| compound | space group | system | theory | calculated E_gap [eV] | measured |
|---|---|---|---|---|---|
| MgZn3O4 | P3m1 | +2% biaxial strain in the (0001) plane, other dimensions held | HSE06@PBE | 2.9 | Mg0.25Zn0.75O (alloy, wurtzite, P63mc): band gap = 3.8 eV (film, 300 K, optical absorption) |
| rock-salt lead selenide | Fm-3m, #225 | - | rVV10 | 0.4 | band gap = 0.27 eV (powder, diffuse reflectance) |